First-principles data

Within PBEsol+DMFT, Ni3PdCoFe3 (space group No. 25) is found to have a largest screened d-shell local moment in the paramagnetic phase of 2.586 Bohr magnetons and a max. instantaneous d moment of 2.782 Bohr magnetons.

Within r2SCAN, a neutral Al vacancy (next to 4 Sb) in Ga5Al2As2Sb5 (space group P1) (28-atom cell, from the pure elements) (remark: doubtful) is found to have a ΔEf of 2.50 eV.

the (001) CdFrI3 surface (space group No. 12) (t_film = 12.2 Å) was studied in PBEsol, where its calculated energy band gap equals 2.92 eV.

Within r2SCAN, the point defect V_{Mn}^{×} in CoMnTa2 (space group No. 123) (32-atom supercell) is found to have a N(E) within ~0.4 eV of EF of 0.452 states/eV per atom, a spin polarization P close to the Fermi level of 40.39 %, a net spin magnetic moment per cell of 13.37 Bohr magnetons and a maximum site-projected spin moment of 1.618 Bohr magnetons.

Within r2SCAN+SOC, GaPdLa (space group No. 157) is found to have a N(E) within ~0.4 eV of EF of 0.585 states/eV per atom.

The point defect Si_{Ge} (7-fold site) in Al6PtY2Ge4 (space group No. 166) (1 in every 16 substituted) was studied in r2SCAN, where its substitution energy E_sub equals 0.27 eV.

Within r2SCAN, oP10-CrB4 is found to have a bulk modulus of 282 GPa. As measured, it has a bulk modulus of 230 GPa (powder, high-pressure X-ray diffraction).

Within r2SCAN+D3(BJ), a two-dimensional crystal of HfS2Br2 (space group No. 12) (2-layer slab) is found to have an electron affinity of 4.23 eV.